DFT results

At the MACE-MPA-0+D3(BJ) (machine-learned potential) level, cubic perovskite yttrium orthoaluminate (at 5 GPa) shows a volume of 9.8 Å³/atom. When YAlO3 (P63/mmc) at ambient pressure is measured, the volume is 12.34 Å³/atom (diffraction). At the PW91 level, ordered Ge0.75Si0.25 (space group R3m) shows a calculated band gap of 0.18 eV. At the DFT (LDA) level, SnGe2O6 (space group C2) (+1% biaxial strain in the (010) plane) (remark: doubtful: it relaxed to a cell whose proportions differ from the given one's by over 8%) shows a volume of 13.3 Å³/atom. According to DFT-PBEsol, spinel CdIn2O4 (space group Fd-3m) has a calculated band gap of 0.95 eV. According to DFT-PBE, Sc5AlN6 (space group P31m) has a hole mass (harmonic mean over directions) of 0.381 m_e, a shear modulus (Hill average) of 68.76 GPa, a Young's modulus (Hill average) of 180.4 GPa, an elastic constant C11 of 229.8 GPa and an elastic constant C12 of 162.9 GPa. According to DFT-r2SCAN, Cs2AgCuO2 (space group C2/m) has a formation energy of -0.96 eV/atom. According to DFT-PBE, TaCoNiSi2 (space group I-4m2) has a volume of 12.8 Å³/atom. According to PET-MAD-S 1.6 (machine-learned potential), Ga6N2As3Sb (space group P3m1) has a bulk modulus of 77 GPa.